HSE06+D3(BJ) run on trigonal Pt2SnS3Se3 (P3m1) finished: calculated smallest direct gap = 1.564 eV
r2SCAN run on filled beta-cristobalite-type TaCsN2 finished: median optical transition energy E_med = 5.311 eV
r2SCAN run on rhombohedral Pb2Ir3Co3Ca4 (R-3m), +2% (0001) biaxial strain finished: cell length a = 5.601 Å, c lattice constant = 26.75 Å, mass density = 9.102 g/cm^3, average nearest-neighbour interatomic distance = 2.854 Å, minimum first-shell coordination distance d_min of Ca = 3.016 Å, first-shell Ca bond distance (max.) = 3.588 Å
HSE06 run on tetragonal In2NaAgTe4 (I-42m) finished: calculated smallest direct gap = 1.046 eV, median optical transition energy E_med = 4.615 eV
PET-OMAD-S (machine-learned potential) run on tetragonal AuCuCs2I6 (I4/mmm) finished: G_Hill = 6.39 GPa, polycrystalline Young's modulus (Hill) = 16.37 GPa, elastic modulus C11 = 24.33 GPa, elastic modulus C12 = 12.05 GPa, elastic modulus C13 = 3.21 GPa, elastic modulus C33 = 26.79 GPa
vdW-DF2 run on tetragonal RuPt9Mg2 (P4/mmm) finished: calculated energy gap = 0.00 eV
RS-DDH run on SiO2 (P6322), -2.4% uniaxial strain along [0001] finished: calculated energy gap = 9.91 eV; vs experiment: unstrained SiO2 (phase not stated): band gap 9.0 eV (300 K)
LDA run on MnCoGe (P-62m) finished: net magnetic moment μ = 1.21 Bohr magnetons per atom; vs experiment: MnCoGe (Pnma): saturation moment per atom 1.387 μB (polycrystal, 5 K, SQUID magnetometry)
HSE06 run on PbCoS2 (P4/nmm) (remark: doubtful) finished: calculated energy gap = 0.66 eV
HSE06 run on ilmenite-type LiNbO3 (R-3), +0.75% uniaxial strain along [1-100] finished: cell length a = 5.219 Å, c lattice constant = 14.27 Å, mass density = 4.401 g/cm^3, average nearest-neighbour interatomic distance = 1.928 Å, minimum first-shell coordination distance d_min of Nb = 1.873 Å, first-shell Nb bond distance (max.) = 2.123 Å; vs experiment: unstrained LiNbO3 (R-3): a = 5.212, c = 14.356 Å (powder, Powder X-ray Rietveld refinement); unstrained LiNbO3 (R3c): density 4.64 g/cm³ (298 K)
GFN1-xTB (tight binding) run on AuAg8 (I4/mmm) finished: volume per atom = 19.0 Å3/atom
LDA run on trigonal ZrTi2S2Se4 (P3m1) finished: DOS near E_F (about ±0.2 eV) = 0.470 states/eV per atom
PBEsol run on Ag2MnGaSe4 (Aem2) finished: mass density = 5.643 g/cm^3, average nearest-neighbour interatomic distance = 2.447 Å, cell length a = 8.189 Å, cell length b = 8.241 Å, c lattice constant = 11.45 Å
r²SCAN+rVV10 run on trigonal SnGeS3 (P-31m), cell parameters taken from SnGeSe3 finished: calculated energy gap = 0.00 eV; vs experiment: unstrained SnGeS3 (monoclinic): band gap 2.23 eV
PBEsol run on tetragonal SnCe3La3Mg (P-4m2), +1% (110) biaxial strain finished: cell length a = 4.876 Å, c lattice constant = 9.682 Å, mass density = 7.072 g/cm^3, average nearest-neighbour interatomic distance = 3.414 Å, minimum first-shell coordination distance d_min of Ce = 3.410 Å, first-shell Ce bond distance (max.) = 3.474 Å
BLYP run on Ni3Sn (Pmmn) finished: calculated energy gap = 0.00 eV; vs experiment: Ni3Sn (P63/mmc): band gap 0 eV (a metal, no gap)